First-principles data

crystal & space group & case & functional & remark & result & expt. \\
\hline
Fe3Co4 & P4/mmm, tetragonal & - & DFT (r2SCAN) & - & bulk elastic modulus 201 GPa & - \\
In2Ti9N8 & P-3m1, trigonal & - & DFT (PBEsol) & - & shear modulus of elasticity 121 GPa; tensile modulus 307 GPa & - \\
Cs4Ni3O5(O2) & C2/m & - & r2SCAN+U & the magnetic order is undecided & magnetization M 0.14 μB/atom & - \\
ZrSn2O6 & P42/mnm & - & DFT (PBEsol) & - & calculated density 6.32 g cm⁻³; ΔE vs. competing phases 52 meV atom⁻¹ & - \\
Re8RuOs & Amm2, orthorhombic & - & DFT (r2SCAN) & - & calculated density 20.40 g cm⁻³; ΔE vs. competing phases 12 meV atom⁻¹; cohesive energy Ec 7.51 eV atom⁻¹; DOS at the Fermi level 0.78 per eV per atom & - \\
Zn3Ni13O16 & Im-3m, cubic & - & harmonic phonons (r2SCAN+U, with PBEsol+U's Born charges) & - & lowest optical phonon frequency at Γ from r2SCAN+U (negative if imaginary) 157 1/cm; highest Γ-point phonon frequency without LO-TO splitting (r2SCAN+U) 530 1/cm; minimum phonon frequency over cell-doubling q-points calculated with r2SCAN+U (negative values indicate imaginary modes) 100 1/cm; largest imaginary phonon frequency (r2SCAN+U, reported as negative, 0 if none) 0 1/cm; highest lattice vibrational frequency from r2SCAN with a Hubbard U correction 568 1/cm; average vibrational frequency from r2SCAN with a Hubbard U correction 315 1/cm & - \\
MgGaAlGeAs4 (102) & I-4, tetragonal & - & DFT (r2SCAN) & - & surface energy σ 0.73 J/m2 & - \\
Ag3Hg2In & P2/c & - & DFT (r2SCAN) & - & shear modulus of elasticity 19 GPa; tensile modulus 52 GPa & - \\
CuInP4 & F222, orthorhombic & - & DFT (r2SCAN) & - & bulk elastic modulus 67 GPa & - \\
full-Heusler Ru2TiGe & - & - & DFT (r2SCAN) & without scattering by electrons & r2SCAN phonon thermal conductivity in the a direction at 300 K from Boltzmann transport theory 26.34 W/mK; lattice thermal conductivity along the b axis at 300 K (BTE, r2SCAN) 26.34 W/mK; c-axis κ_lat at 300 K from first-principles Boltzmann transport (r²SCAN) 26.34 W/mK; isotropic average of the lattice thermal conductivity tensor at 300 K without isotopic disorder (phonon Boltzmann equation, r2SCAN meta-GGA) 33.58 W/mK; largest eigenvalue of κ_lat (r2SCAN, phonon BTE, T = 300 K) 26.34 W/mK & thermal conductivity 11.2 W/(m K) (polycrystal, 300 K, less the electrons' part, PPMS thermal transport) \\
BeSi3As2 (001) & I-4m2, tetragonal & - & DFT (r2SCAN) & - & surface energy σ 1.00 J/m2 & - \\
Sc4SbS3 & P6_3/mmc, hexagonal & - & the Boltzmann equation for a metal (r2SCAN, scaled by Ziman's formula, with PBEsol's spin-orbit correction) & - & electrical resistivity due to phonon scattering at 77 K in the Ziman approximation, using r2SCAN with any correction for spin-orbit interaction 8.80 uOhm cm & - \\
Ga2Ti8GeO21 & Imm2 & - & B3LYP & - & high-frequency dielectric constant ε∞ 3.79; min. optical phonon freq. (Γ point) 45 1/cm; wavenumber of the highest vibrational mode at the Brillouin zone center with TO–LO splitting 895 1/cm & - \\
VRuIr6 & Immm & - & DFT (r2SCAN) & - & maximum atomic magnetic moment μ_max 0.77 μB; magnetization 0.04 T; absolute value of the spin polarization at EF 4 %; energetic preference for ferromagnetism over the lowest-lying alternative ordering 27.5 meV per magnetic atom & - \\
Hf3GeN (131) & Cmcm, orthorhombic & - & DFT (r2SCAN) & - & surface energy σ 1.96 J/m2 & - \\
ThIrSb & P6_3mc, hexagonal & - & DFT (r2SCAN) & without scattering by electrons; metallic, and in good metals electrons carry most of the heat; the lattice part leaves out scattering by electrons, so may be too high & r2SCAN phonon thermal conductivity in the a direction at 300 K from Boltzmann transport theory 1.21 W/mK; lattice thermal conductivity along the b axis at 300 K (BTE, r2SCAN) 1.21 W/mK; c-axis κ_lat at 300 K from first-principles Boltzmann transport (r²SCAN) 1.64 W/mK; isotropic average of the lattice thermal conductivity tensor at 300 K without isotopic disorder (phonon Boltzmann equation, r2SCAN meta-GGA) 1.36 W/mK; largest eigenvalue of κ_lat (r2SCAN, phonon BTE, T = 300 K) 1.64 W/mK & - \\
ordered In0.8Ga0.2N & P4_2/mnm, tetragonal & gap: HSE06 & Meep, on r2SCAN+rVV10 with the gap of HSE06 & - & mask's best-focus shift between two pitches 10.2 nm; dense-line contrast of the mask 100 % & - \\
Cs6Rb2HfSnO8 & P1, triclinic & - & DFT (r2SCAN) & - & calculated density 5.08 g cm⁻³; ΔE vs. competing phases 29 meV atom⁻¹; cohesive energy Ec 4.01 eV atom⁻¹ & - \\
ordered Mg0.5Cd0.5Te & P-4m2, tetragonal & - & r2SCAN+rVV10 & - & shear modulus of elasticity 13 GPa; tensile modulus 36 GPa & - \\
CsBa5Ta3Nb3O18 & Pmm2, orthorhombic & - & DFT (r2SCAN) & - & photon-energy span of the optically clear window above the lowest-lying plasmon mode 2.63 eV; width of the photon-energy range with indefinite permittivity 0.00 eV; C* 67; CIE 1976 lightness (L*) 39; a* (redness/greenness) 64; colour coordinate b* 18 & - \\
YCuSi2 (131) & Cmcm, orthorhombic & - & r2SCAN+rVV10 & - & surface energy σ 1.34 J/m2 & - \\
GeSe (germanium selenide) & Cmc2_1, orthorhombic & wavelength: 2000 & HSE06 with independent particles, at 2000 nm & - & index of refraction at λ = 2000 nm (HSE06, if hν is below the direct bandgap) 4.59; HSE06 birefringence at 2000 nm (if below the direct band gap) 0.882 & - \\
BeB2CN4 & Pmn2_1, orthorhombic & - & hybrid DFT (HSE06) & - & calculated band gap Eg 6.83 eV & - \\
Ca2Ni3Ge & R-3m & - & r2SCAN+rVV10 & - & calculated density 5.80 g cm⁻³; ΔE vs. competing phases 54 meV atom⁻¹; cohesive energy Ec 4.18 eV atom⁻¹; DOS at the Fermi level 0.56 per eV per atom & - \\